Calculated properties

monoclinic ordered Ta0.5Nb1.5O5 (Cm, No. 8); SevenNet-l3i5 (machine-learned potential); volume per atom 14.4 Å³/atom
Li2BaMgP2O8 (P-3); MACE-MPA-0 (machine-learned potential); volume per atom 11.6 Å³/atom
hexagonal La3AgSiS7 (P6_3, No. 173); SCAN; volume per atom 23.0 Å³/atom [observed: volume 22.67 Å³/atom (293 K, diffraction)]
MnCo2 (P-3m1); PBEsol; volume per atom 10.0 Å³/atom
tetragonal Mg2AgAu (P4/mmm, No. 123); LDA; volume per atom 16.8 Å³/atom
trigonal ScYAlN3 (P3m1, No. 156); LDA; volume per atom 11.0 Å³/atom
Si3Ge2Sn (Cm); PET-OMat-S (machine-learned potential); volume per atom 23.7 Å³/atom
defect chalcopyrite CdIn2Se4; PBE; volume per atom 30.4 Å³/atom
MgZnO2 (P3m1); PBEsol; volume per atom 11.8 Å³/atom
monoclinic Cd3S2Se (Cm, No. 8); PBE; volume per atom 27.2 Å³/atom
triclinic ordered SnS0.25Se0.25Te0.5 (P-1, No. 2); PBEsol; volume per atom 27.8 Å³/atom
monoclinic SnGeSi4O12 (C2, No. 5); SevenNet-0 (machine-learned potential); volume per atom 14.3 Å³/atom
LiZnN (F-43m); PBEsol; volume per atom 9.6 Å³/atom [observed: volume 9.67 Å³/atom (diffraction)]
monoclinic ordered SiS0.25Se1.75 (C2, No. 5); PET-MAD-S 1.6 (machine-learned potential); volume per atom 25.7 Å³/atom
LaYTaNbO8 (C2); r2SCAN; volume per atom 13.1 Å³/atom
cubic ordered Al0.75Ga0.25As (P-43m, No. 215); r2SCAN; volume per atom 22.9 Å³/atom